Calculated properties

SCAN predicts that BN (F-43m) has an average volume per atom of 6 Å³/atom. In the lab, BN (F-43m) shows a volume of 5.91 Å³/atom (diffraction).

r²SCAN+D3 predicts that Hg3Se2Br2 (C2/m) has an average volume per atom of 29 Å³/atom. In the lab, it shows a volume of 28.79 Å³/atom (diffraction).

rev-vdW-DF2 predicts that Ca2Fe2O5 (Pnma) has an average volume per atom of 12 Å³/atom. When it is measured, the volume is 12.38 Å³/atom (diffraction).

r²SCANh gives Ga4SnSe7 (Pc) an average volume per atom of 27 Å³/atom. As measured, it has a volume of 26.25 Å³/atom (293 K, diffraction).

rVV10 gives Nb5Ga3 (I4/mcm) an average volume per atom of 17 Å³/atom. Experiment gives it a volume of 16.78 Å³/atom (diffraction).

revPBE+D3 gives monoclinic KClO3 an average volume per atom of 18 Å³/atom. In experiments on KClO3 (P21/m), the volume is 17.05 Å³/atom (diffraction).

HSE06 hybrid DFT gives MnPSe3 (R-3) an average volume per atom of 27 Å³/atom.

PBE+D3 gives Sr(NO3)2 (Pa-3) an average volume per atom of 13 Å³/atom. In the lab, it shows a volume of 13.09 Å³/atom (diffraction).

PBEsol, at 300 K with vibrations, on the crystal relaxed again in that gives antifluorite Na2S (Fm-3m) an average volume per atom of 24 Å³/atom. When it is measured, the volume is 23.39 Å³/atom (diffraction).

r2SCAN meta-GGA gives zircon DyVO4 an average volume per atom of 13 Å³/atom. Experiment gives it a volume of 13.34 Å³/atom (diffraction).

BLYP gives Fe2MnSi (Fm-3m) an average volume per atom of 11 Å³/atom. Experimentally, it has a volume of 10.92 Å³/atom (diffraction).

revPBE+D3 gives MnPd (Pm-3m) an average volume per atom of 14 Å³/atom. Experiment gives it a volume of 15.63 Å³/atom (diffraction).